DFT results

A (110) film of Zr2MnRh (about 11 Å thick, with Ni for the outermost Mn) was studied in DFT-r2SCAN, where its density of states N(E) averaged over approximately EF ± 0.2 eV equals 0.469 states/eV per atom.

Mg substituting for Bi in PtAgBi2 (space group P-3m1) (1 in 18) was studied in DFT-PBEsol, where its density of states N(E) averaged over approximately EF ± 0.4 eV equals 0.374 states/eV per atom.

Within r²SCAN+D3(BJ)-ATM, rhombohedral Se2 Y3 (space group R-3c) is found to have a cell volume per atom of 27.0 Å³ per atom.

monoclinic Bi2 S1 Sb2 Te5 (space group Cm) was studied in SevenNet-l3i5+D3(BJ) (machine-learned potential) (remark: without LO-TO splitting), where its highest Γ-point phonon frequency equals 165 cm⁻¹.

Neutral C in an interstitial position in trigonal La3 N2 S1 (space group P-3m1) (relative to the pure elements, supercell of 24 atoms) was studied in SCAN+rVV10 (remark: doubtful: it includes the strain energy of another functional's geometry), where its formation enthalpy equals 0.84 eV.

Gd on the Sc site in wolframite-type ScTaO4 (space group P2/c) (1/4 substitution) was studied in DD-r²SCANH, where its calculated largest gap near EF equals 6.536 eV, its calculated E_LUMO − E_HOMO equals 6.536 eV, its net spin magnetization integrated over the cell equals 7 μB and its largest on-site spin moment equals 6.797 μB.

The (10-10) surface of trigonal K1 Rh1 Te2 (space group P-3m1) (d_slab = 14.1 Å) was studied in DFT-HSE06, where its ionization potential equals 4.28 eV.

Within rVV10, P on the Se site (site 6 of 6) in triclinic Ga3 In1 Se3 Te1 (space group P1) (1/12 substitution) (remark: doubtful: the moment doesn't fit the electron count, so bands are partly filled on this k-mesh) is found to have a net spin magnetization integrated over the cell of 0.549 μB and a largest on-site spin moment of 0.063 μB.

tetragonal Ni2 Pd5 (space group I4/mmm) was studied in DFT-PBEsol, where its C13 equals 183.9 GPa, its C33 equals 243.4 GPa, its C44 equals 100.1 GPa, its largest on-site spin moment equals 0.798 μB, its ν (Hill average) equals 0.354 and its polycrystalline longitudinal sound velocity equals 5.082 km s⁻¹.

Within DFT-r2SCAN, the (11-20) surface of MgZn2O3 (space group P-3m1) (6.0 Å film) is found to have an ionization potential of 5.10 eV.

The (100) surface of tetragonal La1 Mg1 Pd1 Si2 (space group I-4m2) (d_slab = 12.5 Å) was studied in DFT-HSE06 (remark: doubtful), where its density of states N(E) averaged over approximately EF ± 0.2 eV equals 0.265 states/eV per atom.

The (100) surface of tetragonal Pb2 Se1 Te1 (space group P4/nmm) (d_slab = 8.9 Å) was studied in DFT (LDA), where its calculated direct gap Eg,dir equals 0.919 eV. In the lab, bulk PbSe0.5Te0.5 (alloy, Fm-3m) shows a band gap of 0.3 eV (300 K, optical gap).

Within DFT-PBEsol, the (010) surface of monoclinic S1 Sc6 Se5 (space group C2/m) (d_slab = 5.7 Å) is found to have a specific surface energy of 0.91 J/m².

Within DFT-r2SCAN, the (101) surface of tetragonal Ca1 Cu4 Zn4 (space group I4/m) (d_slab = 15.1 Å) is found to have an electron work function of 4.21 eV.

Within HISS, hexagonal Co2 Sn3 (space group P63/mmc) is found to have a density of states N(E) averaged over approximately EF ± 0.2 eV of 0.355 states/eV per atom.

Neutral Cu in an interstitial position in monoclinic K2 S4 Sb1 Y1 (space group P2/m) (32-atom simulation cell) was studied in r²SCAN+D3(BJ), where its net spin magnetization integrated over the cell equals 1 μB and its largest on-site spin moment equals 0.201 μB.